Simulation summary

In the lab, BaTiO3 (R3m) at ambient pressure shows a = 5.654, c = 6.953 Å (diffraction). In the lab, BaTiO3 (perovskite, P4mm) at ambient pressure shows a density of 6 g/cm³ (approximate). At the DFT (PBEsol) level, rhombohedral barium metatitanate (at 8 GPa) shows an a-axis lattice constant of 5.543 Å, a cell length c of 6.790 Å, a volumetric mass density of 6.431 g/cc, an average nearest-neighbor distance ⟨d_NN⟩ of 2.094 Å, a shortest bond length from Ba to its first coordination sphere of 2.753 Å and a longest Ba–neighbour distance in the first coordination sphere of 2.791 Å. According to DFT (r2SCAN), Sc2AlN3 [P-3m1] (-0.5% biaxial strain in the (0001) plane) has an a-axis lattice constant of 3.076 Å, a cell length c of 7.546 Å, a volumetric mass density of 4.268 g/cc, an average nearest-neighbor distance ⟨d_NN⟩ of 2.159 Å, a shortest bond length from N to its first coordination sphere of 2.102 Å and a longest N–neighbour distance in the first coordination sphere of 2.215 Å. At the DFT (r2SCAN) level, SrRhSn [P4/nmm] shows an a-axis lattice constant of 4.546 Å, a cell length c of 7.502 Å, a volumetric mass density of 6.623 g/cc and an average nearest-neighbor distance ⟨d_NN⟩ of 2.878 Å. In the lab, VB (Cmcm) shows a = 3.1, b = 8.17, c = 2.98 Å (diffraction, on the paper's own axes). In the lab, unstrained VB (Cmcm) shows a density of 5.62 g/cm³ (X-ray density). At the DFT (r2SCAN) level, CrB-type vanadium monoboride (+1.2% biaxial strain in the (100) plane) shows an a-axis lattice constant of 3.012 Å, a unit cell dimension b of 8.101 Å, a cell length c of 2.993 Å, a volumetric mass density of 5.617 g/cc, an average nearest-neighbor distance ⟨d_NN⟩ of 2.018 Å and a shortest bond length from B to its first coordination sphere of 1.803 Å. At the DFT (r2SCAN) level, CdZn4Te5 [P3m1] (-2% biaxial strain in the (0001) plane) shows an a-axis lattice constant of 4.281 Å, a cell length c of 36.55 Å, a volumetric mass density of 5.793 g/cc, an average nearest-neighbor distance ⟨d_NN⟩ of 2.648 Å, a shortest bond length from Cd to its first coordination sphere of 2.763 Å and a longest Cd–neighbour distance in the first coordination sphere of 2.809 Å. In the lab, SnTe (Fm-3m) shows a = 6.323 Å (powder XRD) and a density of 6410 kg/m³ (rock salt, 300 K). According to DFT (PBEsol), rock-salt stannous telluride [Fm-3m] has an a-axis lattice constant of 6.280 Å, a volumetric mass density of 6.606 g/cc, an average nearest-neighbor distance ⟨d_NN⟩ of 3.140 Å and an average distance d_avg from Sn to the 6 nearest atoms of 3.140 Å. According to DFT (r2SCAN), CaBi2O6 [P-31m] has an a-axis lattice constant of 5.534 Å, a cell length c of 4.999 Å, a volumetric mass density of 6.939 g/cc, an average nearest-neighbor distance ⟨d_NN⟩ of 2.145 Å and an average distance d_avg from Bi to the 6 nearest atoms of 2.112 Å. At the DFT (r2SCAN) level, ReRh2 [Cmcm] (+2% biaxial strain in the (010) plane) shows an a-axis lattice constant of 2.757 Å, a unit cell dimension b of 14.01 Å, a cell length c of 4.428 Å, a volumetric mass density of 15.23 g/cc, an average nearest-neighbor distance ⟨d_NN⟩ of 2.669 Å and a shortest bond length from Re to its first coordination sphere of 2.667 Å. At the DFT (r2SCAN) level, ZrVSn [I4/mmm] shows an a-axis lattice constant of 3.937 Å, a cell length c of 15.16 Å, a volumetric mass density of 7.373 g/cc and an average nearest-neighbor distance ⟨d_NN⟩ of 2.802 Å. At the DFT (r2SCAN) level, Ti3Mo2Si2C7 [R3m] shows an a-axis lattice constant of 3.213 Å, a cell length c of 57.39 Å, a volumetric mass density of 4.619 g/cc and an average nearest-neighbor distance ⟨d_NN⟩ of 1.964 Å. At the DFT (r2SCAN) level, Ti6PdIn [Pm-3] shows an a-axis lattice constant of 5.133 Å, a volumetric mass density of 6.241 g/cc and an average nearest-neighbor distance ⟨d_NN⟩ of 2.578 Å. Experiment gives unstrained LiO (P63/mmc) a = 3.142, c = 7.65 Å (experimental geometry quoted from Föppl) and a density of 2.3 g/cm³. At the DFT (r2SCAN) level, hexagonal dilithium peroxide [P6_3/mmc] (-1% uniaxial strain along [11-20]) shows an a-axis lattice constant of 3.105 Å, a cell length c of 7.585 Å, a volumetric mass density of 2.422 g/cc, an average nearest-neighbor distance ⟨d_NN⟩ of 1.779 Å, a shortest bond length from O to its first coordination sphere of 1.537 Å and a longest O–neighbour distance in the first coordination sphere of 1.537 Å. At the hybrid DFT (HSE06) level, Ba4SiGeO8 [Pmn2_1] (at 16 GPa) shows an a-axis lattice constant of 5.537 Å, a unit cell dimension b of 7.304 Å, a cell length c of 9.780 Å, a volumetric mass density of 6.532 g/cc, an average nearest-neighbor distance ⟨d_NN⟩ of 1.920 Å and a shortest bond length from Ge to its first coordination sphere of 1.718 Å. According to DFT (r2SCAN), Pb2Sn4TeSe5 [C2] has an a-axis lattice constant of 7.494 Å, a unit cell dimension b of 13.29 Å, a cell length c of 7.503 Å and a lattice parameter β (conventional cell) of 109.8 °. According to hybrid DFT (HSE06), HgZnS2 [Pna21] (+2% biaxial strain in the (001) plane) has an a-axis lattice constant of 7.052 Å, a unit cell dimension b of 8.179 Å, a cell length c of 6.468 Å, a volumetric mass density of 5.877 g/cc, an average nearest-neighbor distance ⟨d_NN⟩ of 2.422 Å and a shortest bond length from Zn to its first coordination sphere of 2.364 Å. In experiments on unstrained Fe2Si (hexagonal, P-3m1), a = 4.052 Å. In experiments on unstrained Fe2Si (phase not stated), the density is 7 g/cm³. According to DFT (PBEsol), Fe2Si [P-3m1] (-0.5% biaxial strain in the (0001) plane) has an a-axis lattice constant of 3.864 Å, a cell length c of 4.791 Å, a volumetric mass density of 7.494 g/cc, an average nearest-neighbor distance ⟨d_NN⟩ of 2.352 Å, a shortest bond length from Fe to its first coordination sphere of 2.334 Å and a longest Fe–neighbour distance in the first coordination sphere of 2.407 Å.